First-principles data

Within DFT-HSE06, a film with its surfaces parallel to the (101) planes of Rh-Au-In compound RhAuIn4 (about 7 Å thick ({111} on the underlying cubic axes), with Al for the outermost In) (remark: doubtful) is found to have an electronic DOS in a window of about ±0.2 eV centered on the Fermi energy of 0.478 states/eV per atom.
The (100) face of tetragonal hafnium nickel boride HfNi2B2 in I4/mmm, No. 139 (5.1 Å film) was studied in DFT-r2SCAN, where its electronic DOS in a window of about ±0.2 eV centered on the Fermi energy equals 0.815 states/eV per atom.
The (100) face of monoclinic iron aluminum silicide Fe8Al2Si in C2/m, No. 12 (10.0 Å film) was studied in DFT-HSE06, where its electronic DOS in a window of about ±0.2 eV centered on the Fermi energy equals 0.313 states/eV per atom, its spin polarisation in the vicinity of the Fermi level equals -14.25 % and its maximum atom-resolved spin moment equals 3.167 Bohr magnetons.
Within DFT-r2SCAN, the (010) surface of orthorhombic CoSe2 in Pnnm (17.2 Å film) is found to have an electronic DOS in a window of about ±0.2 eV centered on the Fermi energy of 0.574 states/eV per atom.
tetragonal terbium copper antimonide TbCuSb2 in P4/nmm, No. 129 was studied in MS-B86bl, where its electronic DOS in a window of about ±0.2 eV centered on the Fermi energy equals 1.260 states/eV per atom, its spin polarisation in the vicinity of the Fermi level equals -76.65 % and its maximum atom-resolved spin moment equals 5.689 Bohr magnetons. When TbCuSb2 (P4/nmm) is measured, the ordered moment is 7.8 μB (for Tb, at 1.4 K, by neutron diffraction, on a powder).
Within LDA (VWN), the (110) face of L10 VPt (17.0 Å film) is found to have an electronic DOS in a window of about ±0.2 eV centered on the Fermi energy of 0.940 states/eV per atom.
Within DFT-r2SCAN, a film with its surfaces parallel to the (010) planes of Y6N5F (about 10 Å thick ({110} on the underlying cubic axes), with In for the outermost Y) is found to have an electronic DOS in a window of about ±0.2 eV centered on the Fermi energy of 0.156 states/eV per atom.
The (11-20) face of rhombohedral tantalum titanium carbide Ta3TiC4 in R-3m, No. 166 (4.7 Å film) was studied in DFT-r2SCAN, where its electronic DOS in a window of about ±0.2 eV centered on the Fermi energy equals 0.513 states/eV per atom.
A (010) film of Ni3AsS (about 13 Å thick (on the ordered crystal's own axes)) was studied in GAM, where its electronic DOS in a window of about ±0.2 eV centered on the Fermi energy equals 0.724 states/eV per atom.
The (110) surface of Y4AuAl3 in P4/mmm (12.6 Å film) was studied in DFT-PBEsol, where its electronic DOS in a window of about ±0.2 eV centered on the Fermi energy equals 0.650 states/eV per atom.
The (100) face of tetragonal Ca-Au-Ga-Al compound CaAu2GaAl in P4/nmm, No. 129 (8.6 Å film) was studied in DFT-PBEsol (remark: doubtful), where its electronic DOS in a window of about ±0.2 eV centered on the Fermi energy equals 0.396 states/eV per atom.
Within DFT-PBEsol, the (10-10) face of hexagonal Sr-Pd-Sn-Bi compound Sr3PdSn3Bi2 in P-62m, No. 189 (7.1 Å film) is found to have an electronic DOS in a window of about ±0.2 eV centered on the Fermi energy of 0.280 states/eV per atom.
Within v2-sregTM, Ca3Ag2Zn in Cmmm is found to have an electronic DOS in a window of about ±0.2 eV centered on the Fermi energy of 0.795 states/eV per atom.
Within rev-vdW-DF2, the (100) face of tetragonal strontium gold phosphide SrAuP in I41md, No. 109 (8.5 Å film) is found to have an electronic DOS in a window of about ±0.2 eV centered on the Fermi energy of 0.379 states/eV per atom.
Within DFT-PBEsol, the (110) surface of YScCu in I4mm (7.0 Å film) is found to have an electronic DOS in a window of about ±0.2 eV centered on the Fermi energy of 1.405 states/eV per atom.
A (11-20) film of InAu2SbBi2 (about 9 Å thick (on the ordered crystal's own axes), with Ag for the outermost In) was studied in DFT-HSE06, where its electronic DOS in a window of about ±0.2 eV centered on the Fermi energy equals 0.335 states/eV per atom.